DFT results

Within BEEF-vdW, 1T-manganese dioxide is found to have an average volume per atom of 12 Å^3/atom. Experimentally, MnO2 (P42/mnm) has a volume of 9.25 Å³/atom (diffraction).
Within WC, K2 Li1 Na1 Se2 (space group P-4m2, #115) is found to have an average volume per atom of 27 Å^3/atom.
Within GFN1-xTB (tight binding), C1 Ge2 (space group I4_1/amd, #141) is found to have an average volume per atom of 16 Å^3/atom.
Within MACE-MPA-0 (machine-learned potential), zinc metavanadate (ZnV2O6) (space group C2, #5) (remark: doubtful) is found to have an average volume per atom of 15 Å^3/atom.
Within DFT-HSE06, La6Cu2SiGeSe14 (space group P3) is found to have an average volume per atom of 26 Å^3/atom.
La2Cu3Si (space group Pmm2) was studied in DFT-r2SCAN, where its average volume per atom equals 21 Å^3/atom.
Si3 Sn1 (space group Pmmn, #59) was studied in DFT-HSE06, where its average volume per atom equals 23 Å^3/atom.
Cu8 O3 Se1 (space group F-43m, #216) was studied in DFT-PBEsol, where its average volume per atom equals 15 Å^3/atom.